Computed values

r²SCAN+rVV10 gives LaBiO2I2 (space group P4mm, tetragonal) an E_f of -2.24 eV/atom.
PET-OMat-S (machine-learned potential) gives BeZn2 (space group I4/mmm, tetragonal) a mean atomic volume of 12.6 A^3/atom.
r²SCAN gives Hf2Ge (space group I4/mcm, tetragonal) ([110] axis strained uniaxially by -1%) a strain averaged over the two transverse directions of 0.238 %.
rSCAN predicts that TaIr7 (space group Fm-3m, cubic) has an electronic density of states near the Fermi level (within about 0.2 eV) of 0.774 states/eV per atom.
GGA-PBEsol predicts that half-Heusler HfIrAs (remark: without LO-TO splitting) has a top zone-centre optical mode of 179 1/cm.
GGA-PBEsol gives Ce2O2Se (space group P-3m1) an electronic density of states near the Fermi level (within about 0.2 eV) of 2.239 states/eV per atom, a spin polarization near the Fermi level of 90.04 % and a largest local spin magnetic moment μ_spin of 0.768 μB.
SCC-DFTB (tight binding) gives C (space group Fd-3m) (+1.2% biaxial strain in the (110) plane) a mean atomic volume of 5.8 A^3/atom. In experiments on unstrained C (Fd-3m), the volume is 5.67 Å³/atom (293 K, diffraction).
optB88-vdW predicts that Ca2SnPb3Te6 (space group C2, monoclinic) has a hole effective mass (harmonic mean over directions) of 0.151 m0.
vdW-DF2 gives Ba4PbTe5 (space group I4/mmm, tetragonal) a mean atomic volume of 45.5 A^3/atom.
GGA-PBEsol predicts that HfWCu4 (space group F-43m, cubic) has a mean atomic volume of 13.4 A^3/atom.
GGA-PBEsol gives HfRh2Zn (space group P4/mmm, tetragonal) a mean atomic volume of 14.8 A^3/atom.
r²SCAN predicts that Hf2ZrGa3Al6 (space group Fmmm, orthorhombic) (pressurized to 6 GPa) has a distance from aluminum to the furthest atom in its first coordination sphere of 2.938 Å and a ΔV/V_0 of -4.678 %.
GGA-PBEsol predicts that Na4GaI2Cl3 (space group Cm) has a polycrystalline transverse sound velocity of 1.807 km s⁻¹ and a Debye temperature from elastic constants of 200.2 K.
HSE gives Sr2PtAu3 (space group R-3m) (remark: without LO-TO splitting) a top zone-centre optical mode of 161 1/cm.
SevenNet-0 (machine-learned potential) predicts that YZn3N3 (space group P63/mmc, hexagonal) has a mean atomic volume of 12.9 A^3/atom.
BEEF-vdW gives AuSn2 (space group Pnnm, orthorhombic) (under biaxial strain of +4.5% in the (010) plane) (remark: doubtful: it relaxed to a cell whose proportions differ from the given one's by over 8%) a mean atomic volume of 27.9 A^3/atom. Measurements on unstrained AuSn2 (Pbca) find a volume of 23.88 Å³/atom (diffraction).
HSE12s gives BaPdZn2Sn (space group Imm2, orthorhombic) (pressurized to 2 GPa) a mean atomic volume of 23.2 A^3/atom.
r²SCAN gives Y4Au3Li (space group P4/mmm, tetragonal) (under biaxial strain of +1.2% in the (001) plane) an a-axis length of 3.672 Å, a unit-cell parameter c of 14.28 Å, a volumetric mass density of 8.221 g cm⁻³, an avg. NN distance r_NN of 3.091 Å, a shortest bond length from Li to its first coordination sphere of 3.256 Å and a distance from lithium to the furthest atom in its first coordination sphere of 3.672 Å.
optB88-vdW predicts that Ta6Ag3Au (space group Amm2) has an electronic density of states near the Fermi level (within about 0.4 eV) of 0.598 states/eV per atom.
r²SCAN predicts that PbGe8Si3 (space group P3m1) has an E_f of 0.12 eV/atom.
LDA predicts that BaPbCl4 (space group P4/mmm, tetragonal) has a mean atomic volume of 28.2 A^3/atom.
PBEsol+DMFT predicts that RuPb2 (space group I4/mcm, tetragonal) (pressurized to 4.5 GPa) has a maximum PM-phase persistent d-shell moment of 0.192 μB, a max. instantaneous d moment of 1.485 μB and an effective mass enhancement of 1.201.
PET-OMat-S (machine-learned potential) predicts that CaAlNbIr2 (space group I-4m2, tetragonal) has an elastic tensor component C44 of 35.83 GPa, a Poisson's ratio (Voigt–Reuss–Hill average) of 0.368, a polycrystalline P-wave velocity of 4.443 km s⁻¹, a polycrystalline transverse sound velocity of 2.033 km s⁻¹ and a Debye temperature from elastic constants of 253.0 K.
GGA-PBEsol gives Sr2Ir3Ge (space group R-3m, rhombohedral) an elastic tensor component C33 of 214.1 GPa, an elastic tensor component C44 of 34.38 GPa, a Drude plasma energy ħω_p averaged over directions of 3.662 eV, a Drude plasma frequency for light polarized in the basal plane of 3.608 eV, a c-axis unscreened plasma energy of 3.768 eV and a direction-averaged ρλ of 16.26 10⁻¹⁶ Ω m².